SiN2 [#205], Si-site Mg (MgSi), 1 in 16 / GFN1-xTB (tight binding) / theoretical width of the largest electronic gap close to E_F: 5.869 eV / theoretical gap between the highest occupied and lowest unoccupied levels: 0.000 eV
manganese tungsten oxide (Mn3WO6) [#146], neutral missing Mn atom (VMn) (site 1 of 3), 40-atom cell / DD-RSH-CAM / theoretical width of the largest electronic gap close to E_F: 2.988 eV / theoretical gap between the highest occupied and lowest unoccupied levels: 2.988 eV / total spin magnetic moment of the cell: 23 Bohr magnetons / largest atomic spin magnetic moment: 4.503 Bohr magnetons
titanous chloride [#15], neutral missing Cl atom (VCl) (site 1 of 3), 32-atom cell / HISS / theoretical width of the largest electronic gap close to E_F: 1.484 eV / theoretical gap between the highest occupied and lowest unoccupied levels: 1.484 eV / total spin magnetic moment of the cell: 9 Bohr magnetons / largest atomic spin magnetic moment: 1.358 Bohr magnetons
ilmenite-type ZnTiO3 [R-3], Si substituting for Zn, 1 in 8 / r2SCAN meta-GGA / theoretical width of the largest electronic gap close to E_F: 3.029 eV / theoretical gap between the highest occupied and lowest unoccupied levels: 0.022 eV; vs experimental value: undoped ZnTiO3 (R-3): band gap = 3.06 eV
CdI2-type silicon(IV) sulfide, Si-site Ga (GaSi), 1 in 9 / HSE06+D3(BJ) / theoretical width of the largest electronic gap close to E_F: 1.935 eV / theoretical gap between the highest occupied and lowest unoccupied levels: 0.000 eV
Al2Ge2O7 [#11], Ge-site Si (SiGe) (site 1 of 2), 1 in 8 / mTASK / theoretical width of the largest electronic gap close to E_F: 5.543 eV / theoretical gap between the highest occupied and lowest unoccupied levels: 5.543 eV
CsIn5S8 [C2/m], neutral In vacancy (site 2 of 3), 28-atom cell / HSE06 hybrid DFT (remark: doubtful) / theoretical width of the largest electronic gap close to E_F: 0.872 eV
sodium nickel lead oxide (Na2NiPbO4) [#10], O-site F (FO) (next to 3 Na, 2 Ni and 1 Pb), 25% F / HSE06 hybrid DFT (remark: doubtful) / theoretical width of the largest electronic gap close to E_F: 1.119 eV
Li2CrO2F [P-3m1], Co substituting for Li, 1 in 8 / DFT (PBEsol) (remark: not the ground state) / theoretical width of the largest electronic gap close to E_F: 1.095 eV / theoretical gap between the highest occupied and lowest unoccupied levels: 1.095 eV
sodium manganate(VII) [#14], neutral missing Na atom (VNa), 24-atom cell / B3LYP (remark: doubtful) / theoretical width of the largest electronic gap close to E_F: 1.655 eV
magnesium selenide (MgSe2) [#58], neutral antisite Se on the Mg sublattice (SeMg), 24-atom cell / DSH / theoretical width of the largest electronic gap close to E_F: 1.296 eV / theoretical gap between the highest occupied and lowest unoccupied levels: 1.296 eV
Ga6PAs2Sb3 [#8], neutral antisite P on the Ga sublattice (PGa) (next to 2 As and 2 Sb), 36-atom cell / HSE06 hybrid DFT (remark: doubtful: the k-points may have missed a band edge, or a crossing of bands) / theoretical width of the largest electronic gap close to E_F: 0.350 eV / theoretical gap between the highest occupied and lowest unoccupied levels: 0.350 eV
CdHgTe2 [P3121] / TASK / theoretical width of the largest electronic gap close to E_F: 1.621 eV / theoretical gap between the highest occupied and lowest unoccupied levels: 1.621 eV
KGeTe₃ [No. 2], Rb incorporated on the K sublattice, sublattice concentration 1/6 / DD-r2SCANH / theoretical width of the largest electronic gap close to E_F: 1.331 eV / theoretical gap between the highest occupied and lowest unoccupied levels: 1.331 eV
Al3N2P [#8], neutral missing Al atom (VAl) (site 2 of 6), 36-atom cell / HSE06 hybrid DFT / theoretical width of the largest electronic gap close to E_F: 0.941 eV / theoretical gap between the highest occupied and lowest unoccupied levels: 0.000 eV
In5AlP4As2 [#6], neutral antisite As on the P sublattice (AsP) (site 3 of 4), 24-atom cell / optPBE-vdW / theoretical width of the largest electronic gap close to E_F: 0.487 eV / theoretical gap between the highest occupied and lowest unoccupied levels: 0.487 eV
2H-ScCuO2 [P63/mmc], Re substituting for Sc, 12.5% Re / LDA+U (remark: doubtful) / theoretical width of the largest electronic gap close to E_F: 1.173 eV; vs experimental value: undoped ScCuO2 (phase not stated): optical gap = 3.3 eV
tetragonal tungstia [#130] / PBEsol+U / theoretical width of the largest electronic gap close to E_F: 1.030 eV / theoretical gap between the highest occupied and lowest unoccupied levels: 1.030 eV; vs experimental value: WO3 (P21/c): band gap = 2.8 eV (n-type)
skippenite (Bi2Se2Te) [#166] / DFT-LDA / theoretical width of the largest electronic gap close to E_F: 0.418 eV / theoretical gap between the highest occupied and lowest unoccupied levels: 0.418 eV; vs experimental value: Bi2Se2Te (alloy, R-3m): band gap = 0.25 eV (ARPES at 10-80 K)
orthorhombic lead(II) zirconate, Zr-site Hf (HfZr), 1 in 8 / GW (G0W0 from r2SCAN) / theoretical width of the largest electronic gap close to E_F: 3.730 eV / theoretical gap between the highest occupied and lowest unoccupied levels: 3.730 eV
cesium lithium bromide (Cs3Li2Br5) [#8], Br-site Se (SeBr) (3-fold site), 1 in 15 / DFT (PBEsol) / theoretical width of the largest electronic gap close to E_F: 2.880 eV / theoretical gap between the highest occupied and lowest unoccupied levels: 0.472 eV
indium gallium aluminum phosphide (InGaAlP3) [#9], neutral missing Al atom (VAl), 36-atom cell / TPSSh / theoretical width of the largest electronic gap close to E_F: 0.452 eV / theoretical gap between the highest occupied and lowest unoccupied levels: 0.000 eV / total spin magnetic moment of the cell: 1 Bohr magnetons / largest atomic spin magnetic moment: 0.208 Bohr magnetons
In2Ga2As3Sb [#25], neutral antisite Sb on the Ga sublattice (SbGa) (next to 2 As and 2 Sb), 32-atom cell / HSE06 hybrid DFT / theoretical width of the largest electronic gap close to E_F: 0.426 eV / theoretical gap between the highest occupied and lowest unoccupied levels: 0.426 eV / total spin magnetic moment of the cell: 0.000 Bohr magnetons / largest atomic spin magnetic moment: 0.000 Bohr magnetons
magnesium phosphide (Mg5P8) [#12] / r2SCAN meta-GGA / theoretical width of the largest electronic gap close to E_F: 0.853 eV / theoretical gap between the highest occupied and lowest unoccupied levels: 0.853 eV